vdW-DF-C09 gives MgYZn₂Pb (I-4m2) (remark: without LO-TO splitting) a top optical phonon of 295 cm-1.
PET-MAD-S 1.6 (machine-learned potential) predicts that NaAlTe₂ (I-42d) (remark: without LO-TO splitting) has a top optical phonon of 330 cm-1.
GGA-PBEsol predicts that RuAsTe (P2₁/c) (remark: without LO-TO splitting) has a top optical phonon of 269 cm-1.
BEEF-vdW predicts that CaCu (Cmcm) (in the SrCu lattice) (remark: without LO-TO splitting) has a top optical phonon of 143 cm-1.
r2SCAN meta-GGA predicts that W₅Cr (P4/mmm) (remark: without LO-TO splitting) has a top optical phonon of 310 cm-1.
Measurements on unstrained Ba2ZnWO6 (Fm-3m) find a highest zone-centre phonon of 822 cm⁻¹ (powder, Raman). HSE06 hybrid DFT gives cubic double perovskite barium zinc tungstate (biaxially strained by +2.4% in the (110) plane) (remark: without LO-TO splitting) a top optical phonon of 814 cm-1.
GGA-PBEsol gives Ba₂LaNbO₆ (I4/m) (under uniaxial strain of -0.8% in the [100] direction) (remark: without LO-TO splitting) a top optical phonon of 760 cm-1.
GGA-PBEsol predicts that ordered PbS₀.₅Se₀.₅ (I4₁/amd) (external pressure of 2 GPa) (remark: without LO-TO splitting) has a top optical phonon of 189 cm-1.
CAM-B3LYP gives CsRb2SbF6 (R3) (remark: without LO-TO splitting) a top optical phonon of 468 cm-1.
r2SCAN meta-GGA gives NaIrTe₂ (P6₃/mmc) (biaxially strained by -1.5% in the (0001) plane) (remark: without LO-TO splitting) a top optical phonon of 189 cm-1.
rVV10 gives Sb₂SSeTe (P2₁/m) (remark: without LO-TO splitting) a top optical phonon of 239 cm-1.
GGA-PBEsol predicts that ordered CaSn₀.₅Ge₀.₅Se₂ (P2/m) (remark: without LO-TO splitting) has a top optical phonon of 220 cm-1.
SevenNet-0 (machine-learned potential) gives NaInSeTe (I2₁2₁2₁) (remark: doubtful: it relaxed to a cell whose proportions differ from the given one's by over 8%; without LO-TO splitting) a top optical phonon of 179 cm-1.
GGA-PBEsol gives WPt₂Cu (Pmmm) (remark: without LO-TO splitting) a top optical phonon of 206 cm-1.
GGA-PBEsol predicts that ordered Hf₀.₅Zr₀.₅BiS (Imm2) (remark: without LO-TO splitting) has a top optical phonon of 295 cm-1.
DFT-LDA gives Sc₂RuIn (P4/mmm) (external pressure of 1 GPa) (remark: doubtful; without LO-TO splitting) a top optical phonon of 301 cm-1.